Crystal	Symmetry	Case	Theory	Remark	Result	measured
Cu4 Fe1 Ge2 S7	C2, monoclinic	-	DFT (r2SCAN)	-	computed Eg^dir 0.91 eV	-
Ba1 Ca1 Ge1	Pnma, orthorhombic	-	DFT (r2SCAN)	-	shear modulus 20 GPa; Young's modulus 49 GPa	-
Ga1 Tb3 Te2	Immm, orthorhombic	-	DFT (r2SCAN)	-	density ρ 7.80 g/cm3; energy above the lowest-energy combination of other phases 17 meV/atom; density of states at the Fermi energy 0.27 per eV per atom	-
lithium disulfide	P42/mnm, tetragonal	-	harmonic phonons in HSE06 (as a correction to r²SCAN's)	-	average phonon frequency (HSE06) 275 1/cm; vibrational zero-point energy (ZPE) with the HSE06 hybrid functional 51.2 meV/atom; lowest phonon frequency at cell-doubling wavevectors (HSE06, negative if imaginary) 76 1/cm; maximum phonon frequency (HSE06) 522 1/cm; rms vibrational amplitude of lithium along a single axis at 0 K with the HSE06 hybrid functional 0.0921 Å; average force constant of lithium (HSE06) 47.2 N/m	-
Ge1 Nb1 Sc1	I4/mmm, tetragonal	-	DFT (r2SCAN)	the magnetic order is undecided	highest magnetic moment on any atom 0.18 Bohr magnetons; volume magnetization μ0M 0.00 T; modulus of the electron spin polarization P(EF) 0.00 %; min(E_non-FM) − EFM -4 meV per magnetic atom	-
Ce3 O14 Th4	C2/m, monoclinic	-	r²SCAN+rVV10	-	enthalpy of formation -4.04 eV per atom	-
Hg1 O4 Y2	C2/m, monoclinic	-	DFT (r2SCAN)	-	enthalpy of formation -2.90 eV per atom	-
(211) Hf1 Zn1 surface	Pm-3m, cubic	-	r²SCAN+rVV10	-	specific surface energy 2.30 J/m2	-
inverse Heusler Fe2RhGe	-	-	DFT (r2SCAN)	-	V/N 12.7 Å3/atom	-
NaAsTeO6	P-31c	temperature: 300	hybrid DFT (HSE06)	-	lattice thermal conductivity along the c axis at room temperature (BTE, HSE06) 1.28 W/mK	-
Ba2O	P4/nmm	-	rev-vdW-DF2	-	computed E_gap 0.00 eV	-
Ag2 Be1 Ge1 Se4	I-4, tetragonal	-	hybrid DFT (HSE06)	-	κph(300 K) along a from HSE06 Boltzmann transport calculations 1.23 W/mK; HSE06-BTE κl ∥ b at room temperature 1.23 W/mK; lattice thermal conductivity along the c axis at room temperature (BTE, HSE06) 0.93 W/mK; MFP below which phonons contribute 50% of κ_lat at room temperature (HSE06, BTE) 33.4 nm; isotropic average of κl at room temperature in the absence of isotopic disorder (HSE06 Boltzmann transport calculation) 1.14 W/mK; Γ_4ph/Γ_total of heat-carrying modes (300 K, BTE, HSE06) 25.2 %	-
magnesiochromite (magnesium chromite)	-	(100) slab	DFT (r2SCAN)	-	specific surface energy 1.61 J/m2	-
Nb5AlSn2	I4/mcm	(110) surface	DFT (r2SCAN)	-	WF 4.47 eV	-
Ba1 Li1 Sb1	P63/mmc, hexagonal	-	r²SCAN+rVV10 with the gap of HSE06, with independent particles	-	optical constant k of the film at 193 nm 1.86; film refractive index at 193 nm 1.11	-
Na2In2GeSe6	Cc	-	r²SCAN+rVV10	-	static dielectric constant κ 9.0	-
Ba1 F4 O1 Ti1	Pbcm, orthorhombic	-	r²SCAN with independent particles and HSE06's gap	-	Abbe number Vd 37.1; spread in the absorption edge across light polarizations 0.65 eV; independent-particle electronic dielectric constant 2.99; theoretical maximum solar cell efficiency for a film 500 nm thick 0.0 %; α(589 nm) 0.00 per μm	-
As1 Rh2 Sn1	P21/c, monoclinic	-	DFT (r2SCAN)	-	shear modulus 71 GPa; Young's modulus 186 GPa	-
Ag3 S4 Ta1	P-43m, cubic	-	Boltzmann equation in r²SCAN	-	coherence fraction κC/(κP + κC) at room temperature from r2SCAN BTE calculations 4.28 %; ratio of largest to smallest principal lattice thermal conductivity at room temperature from the phonon Boltzmann equation at the r²SCAN level 1.00; 300 K lattice thermal conductivity (LTC) in the lowest-κ direction from r2SCAN Boltzmann transport calculations 2.18 W/mK; ⟨Γ/ω⟩ (phonon BTE, r2SCAN, 300 K) 6.13 %; mean κ_lat at room temperature obtained by solving the phonon Boltzmann equation with r2SCAN force constants 2.18 W/mK; r2SCAN orientationally averaged lattice thermal conductivity κ_lat for 50 nm grains at room temperature 0.9 W/mK	-
Ca1 Nb3 O6	Immm, orthorhombic	-	hybrid DFT (HSE06)	-	V/N 12.1 Å3/atom	-
Mg1 Mo1 N2	P63/mmc, hexagonal	-	DFT (r2SCAN)	-	V/N 9.7 Å3/atom	volume = 9.68 Å³/atom (298 K, diffraction)
MgAg2Cd	Fm-3m	-	DFT (r2SCAN)	-	density ρ 8.00 g/cm3; energy above the lowest-energy combination of other phases -9 meV/atom; cohesive energy of the solid 2.28 eV per atom; density of states at the Fermi energy 0.26 per eV per atom	-
Cu1 Pt7	Fm-3m, cubic	-	Eliashberg theory (on r²SCAN's linear response, with PBEsol's spin-orbit correction)	-	λ⟨ω²⟩ (r2SCAN, with any SOC correction) 82 meV²; logarithmic average phonon frequency ω_log 11.5 meV	-
Cr1 Rh3	P-6m2, hexagonal	-	DFT (r2SCAN)	-	V/N 13.5 Å3/atom	-